Computed values

ZnBa₂TeO₆ (Fm3̄m), ε_biax = +1% in the (001) plane / HSE06@PBE / computed energy gap 2.30 eV [observed: unstrained ZnBa2TeO6 (12-layer polytype, R-3m): band gap = 3.52 eV (powder, UV-visible absorption)]
B4 MgO / DFT (LDA) / computed energy gap 3.38 eV [observed: MgO (rock salt, Fm-3m): band gap = 7.83 eV]
W2Se3Te (P3m1), -0.5% biaxial strain in the (0001) plane / DFT (LDA) / computed energy gap 0.80 eV
8H-SiC, ε_biax = -0.8% in the (0001) plane / HSE06@PBE / computed energy gap 2.65 eV [observed: unstrained SiC (8H, P63mc): band gap = 2.86 eV (indirect, exciton gap)]